Calculated properties

Q: What does WC give for alpha-MnS (remark: not the ground state)?
A: The density of states within about 0.2 eV of the Fermi level is 0.541 states/eV per atom, the mean Fermi velocity is 5.518 10⁵ m/s, the spin polarisation near the Fermi level is -8.92 % and the largest spin moment on one atom is 4.080 μB.
Experimentally, MnS (Fm-3m) has an ordered moment of 5 μB (α, for Mn, 4.2 K).

Task: estimate the GGA-PBEsol result for SnSi3CGe3 (No. 8) (biaxial ε_∥ = +1.5%, (010) plane).
Answer: density of states within about 0.2 eV of the Fermi level 0.193 states/eV per atom, energy relative to the unstrained cell 4.133 meV/atom and mean in-plane stress, positive in tension 2.294 GPa

Task: estimate the GGA-PBE result for HgScF4 (No. 166).
Answer: density of states within about 0.2 eV of the Fermi level 0.152 states/eV per atom

Task: estimate the MS2 result for HfZr3N4 (No. 65) (applied [100]–[001] shear of +3.38%).
Answer: density of states within about 0.2 eV of the Fermi level 0.330 states/eV per atom

Q: What does DFT-LDA give for Fe2Mn3Ni3 (No. 115) (at the lattice parameters of Fe2Pt3Ni3)?
A: The density of states within about 0.2 eV of the Fermi level is 1.652 states/eV per atom, the spin polarisation near the Fermi level is -1.53 % and the largest spin moment on one atom is 2.999 μB.

Q: What does GGA-PBE give for Co2PtNiSi4 (No. 6) (biaxial ε_∥ = +1%, (010) plane)?
A: The density of states within about 0.2 eV of the Fermi level is 0.320 states/eV per atom.

Task: estimate the vdW-DF-cx result for hcp Co (P = 6 GPa).
Answer: density of states within about 0.2 eV of the Fermi level 0.861 states/eV per atom, mean Fermi velocity 3.383 10⁵ m/s, spin polarisation near the Fermi level -54.80 % and largest spin moment on one atom 1.541 μB
Measurements on Co (P63/mmc) at ambient pressure find an ordered moment of 1.71 μB (powder, for Co).

Q: What does DFT-LDA give for Ti2TaN3 (No. 71)?
A: The density of states within about 0.2 eV of the Fermi level is 0.410 states/eV per atom.